Calculated properties

According to EAM (force field), orthorhombic Ag4 Al1 Cu3 (space group Pmm2) (biaxially strained by +3% in the (100) plane) has a V/N of 16 Å^3/atom.
At the PBE level, smithsonite (ZnCO3) (space group R-3c) shows a V/N of 10 Å^3/atom. Experimentally, it has a volume of 9.39 Å³/atom (diffraction).
At the PET-MAD-S 1.6 (machine-learned potential) level, monoclinic C3 Hf1 Ta1 W1 (space group C2/c) shows a V/N of 11 Å^3/atom.
At the PET-OMAD-S (machine-learned potential) level, wurtzite LiF shows a V/N of 10 Å^3/atom. When LiF (Fm-3m) is measured, the volume is 8.17 Å³/atom (diffraction).